Simulation summary

* InTa2Ti4C4Sb2 (#156), spin polarisation off: r2SCAN volume per atom 15 Å³ per atom
* GeAs2O7 (#1): r2SCAN+rVV10 volume per atom 13 Å³ per atom
* Cu3B2O6 (#65): r2SCAN+U+rVV10 volume per atom 10 Å³ per atom [measured: Cu3B2O6 (P-1): volume = 10.25 Å³/atom (diffraction)]
* BeSi4O9 (#37): r2SCAN volume per atom 12 Å³ per atom
* Bi31RuO48 (R3): r2SCAN volume per atom 18 Å³ per atom
* ThCa26C27Se9 (#156): HSE06 volume per atom 19 Å³ per atom
* ordered In0.25Al0.75Sb (#121): HSE06+D3 volume per atom 29 Å³ per atom
* As2Te2Se (#166): r2SCAN+rVV10 volume per atom 27 Å³ per atom
* Ir2Ca2NaO7 (#36): r2SCAN+rVV10 volume per atom 12 Å³ per atom
* MoTaO4 (#65): r2SCAN volume per atom 12 Å³ per atom
* Ta4ZnS8 (#194): r2SCAN volume per atom 18 Å³ per atom
* LaSiBO5 (#14): HSE06 volume per atom 12 Å³ per atom [measured: LaSiBO5 (P31): volume = 11.33 Å³/atom (diffraction)]
* Sn2TeBr2 (#166): HSE06+D3 volume per atom 32 Å³ per atom
* ordered W0.5Mo0.5O3 (#62): r2SCAN+U volume per atom 14 Å³ per atom
* InTlTeO6 (#113): r2SCAN+rVV10 volume per atom 13 Å³ per atom
* FeNi3Pd2 (C2/m): r2SCAN volume per atom 12 Å³ per atom
* Pd3Tl2Se4 (#69): r2SCAN+rVV10 volume per atom 24 Å³ per atom
* PdO2 (#60): r2SCAN volume per atom 10 Å³ per atom
* Al2GaSe3 (#15): r2SCAN+D4 volume per atom 25 Å³ per atom
* Ti2Cd2B3 (R-3m): r2SCAN+rVV10 volume per atom 12 Å³ per atom
* Sc2BiO3F3 (#157): r2SCAN+rVV10 volume per atom 14 Å³ per atom
* CuCrTi2S6 (Cm): r2SCAN volume per atom 19 Å³ per atom
* TaBaRbO4 (#129): r2SCAN volume per atom 16 Å³ per atom
* Ag2CdSiSe3S (Cm): HSEsol volume per atom 24 Å³ per atom